1. E-phase TiNiSi, (001) slab, d_slab = 10.5 Å: DFT-PBEsol density of states within about 0.2 eV of the Fermi level 0.838 states/eV per atom
2. molybdenum ditelluride, 2D form: hybrid DFT (HSE06) theoretical widest gap near the Fermi level 1.732 eV, theoretical gap between filled and empty levels 1.732 eV
3. MgHg2STe2 (space group #156), Ga_Mg defect, 1/4 substitution: DFT (r2SCAN) lattice constant a 4.497 Å, lattice constant c 10.81 Å, mean distance from the doped site to its nearest neighbour 2.281 Å, change in volume per atom 0.335 %
4. chromium oxybromide, 2D form: DFT-PBE lattice constant a 3.309 Å, lattice constant b 3.884 Å, mean distance to the nearest neighbour 2.157 Å, height between the outermost atoms 5.386 Å, mean distance from Cr to its 4 nearest neighbours 2.028 Å
5. half-Heusler ScAuSn (space group F-43m): DFT-PBEsol volume 22.1 Å³/atom; vs lab value: volume = 22.04 Å³/atom (diffraction)
6. zinc-blende ZnSe (space group F-43m), (110) surface, 8.0 Å film: DFT (LDA) electron affinity 4.15 eV; vs lab value: electron affinity = 4.12 eV ((110) face, photoemission ionisation energy minus band gap)
7. InGaPAs (space group #26): DFT-PBEsol energy of formation -0.26 eV/atom
8. β-AlGaO3 (space group #12): PET-OMAD-S (machine-learned potential) bulk modulus 172 GPa